DFT results

Na3LiH8N4 (C2)
functional: PBEsol
energy of formation: -0.43 eV/atom

GeSi2N4 (Imma), N-site O (next to 1 Ge and 3 Si), substitution level 1/16
functional: PBE
substitution energy: -0.85 eV

VTaC2 (11-20) surface (R-3m), slab thickness = 7.7 Å
functional: PBE
work function: 4.06 eV

Ta4Nb2O15 (Cm)
functional: r2SCAN
energy of formation: -3.00 eV/atom

cubic gallium arsenide (110) surface, slab thickness = 10.0 Å
functional: r2SCAN
calculated smallest direct gap: 1.430 eV
observed: bulk GaAs (F-43m): band gap 1.42 eV (300 K)

IrTe2 (P-3m1)
functional: optB88-vdW
volume: 26.2 Å³/atom
observed: IrTe2 (C2): volume 23.77 Å³/atom (100 K, diffraction)

molybdenum disulfide, sheet
functional: HSEsol
calculated widest gap near the Fermi level: 2.138 eV
calculated gap between filled and empty levels: 2.138 eV

TiNbB2 (100) surface (Pmn21), slab thickness = 6.2 Å
functional: PBE
calculated band gap: 0.00 eV

bismuth phosphate (001) surface (Cmcm), slab thickness = 10.8 Å
functional: PBEsol
ionization energy: 7.29 eV

HfGeZrTiO8 (Pm), O-site N (next to 1 Hf and 2 Ti), with 12.5% nitrogen
functional: PBEsol
remark: doubtful
largest spin moment on one atom: 0.272 μB

Cd2HgCl6 (C2/m), sheet, 1L
functional: LDA
calculated band gap: 2.92 eV

HfTiNbN3 (I4mm)
functional: PBEsol
lattice constant a: 3.093 Å
lattice constant c: 13.17 Å

LaSO (110) surface (Cmce), slab thickness = 8.0 Å
functional: LDA
calculated smallest direct gap: 1.940 eV

Ga4AlZn3 (Imm2)
functional: PET-MAD-S 1.6 (machine-learned potential)
energy of mixing from GaAl and GaZn in the Aem2 structure: -2.879 meV/atom

ZrO2 (P42/nmc), (100) surface, 3.6 Å film
functional: HSE06@PBE
calculated band gap: 5.41 eV
observed: bulk ZrO2 (tetragonal, P42/nmc): band gap 5.8 eV

Al2PAs (R3m), Ge substituting for As, under -1.2% of biaxial strain in the (0001) plane ({111} on the underlying cubic axes), 25% Ge
functional: PBEsol
lattice constant a: 3.894 Å
lattice constant c: 19.69 Å
mean distance from the doped site to its 4 nearest neighbours: 2.438 Å
change in volume per atom: 1.349 %

rhodium (311) surface (Fm-3m), slab thickness = 3.4 Å
functional: MEAM (force field)
surface energy: 2.66 J/m2

NbW (Cmmm), (010) surface, 4.5 Å film
functional: WC
work function: 4.64 eV

Bi2Sb4Se2Te7 (C2/m), sheet, 2L
functional: PBE+D3(BJ)
cleavage energy: 0.44 J/m2

hafnium oxide (P42/nmc)
functional: GW (G₀W₀@PBE)
calculated band gap: 6.12 eV
observed: HfO2 (amorphous): band gap 5.7 eV (electron energy loss spectroscopy)

thortveitite-type In2Ge2O7 (C2/m), (110) surface, 10.6 Å film
functional: LDA
ionization energy: 7.50 eV

ZrPtS2Se2 (Pm), sheet, 2 layers
functional: PBE0@PBE
calculated band gap: 1.91 eV

Al4HfZrC5 (R3m), neutral C vacancy (site 5 of 5), 33-atom cell, from the pure elements
functional: LDA
defect formation energy: 0.29 eV

BN (F-43m), (110) surface, 5.1 Å film
functional: non-SCC DFTB+LJ (tight binding)
calculated smallest direct gap: 4.830 eV
observed: BN (hexagonal (layered), P63/mmc): smallest direct gap 6.42 eV (film, 300 K, photocurrent excitation spectroscopy)

PdTaNbSe6 (Cm), sheet, 2L
functional: PBE+D3(BJ)
density of states within about 0.2 eV of the Fermi level: 0.186 states/eV per atom

Sn2SSe (R-3m), (11-20) surface, 4.1 Å film
functional: MS2
electron affinity: 3.64 eV

ilmenite-type zinc metastannate (0001) surface (R-3), slab thickness = 9.4 Å
functional: PBEsol
ionization energy: 6.98 eV

In3P2Sb (P3m1), Sb-site Ge, biaxial ε_∥ = +2% in (0001) ({111} in cubic indices), 1/4 substitution
functional: MACE-MPA-0 (machine-learned potential)
substitution energy: 0.27 eV

ScZnAlO4 (R3m), Mg substituting for Sc, 1 in 4
functional: LDA
remark: doubtful
net spin moment of the cell: 0.353 μB
largest spin moment on one atom: 0.024 μB

Hf3Zr3N4O6 (Cm)
functional: PBE
energy of formation: -2.72 eV/atom

TaSi2C2Sn (P3m1), (11-20) surface, 4.7 Å film
functional: PBE
density of states within about 0.2 eV of the Fermi level: 0.479 states/eV per atom

WMoSeTe3 (P3m1), Te-site Bi (site 3 of 3), substitution level 1/12
functional: rev-vdW-DF2
remark: doubtful: the moment doesn't fit the electron count, so bands are partly filled on this k-mesh
net spin moment of the cell: 0.703 μB
largest spin moment on one atom: 0.077 μB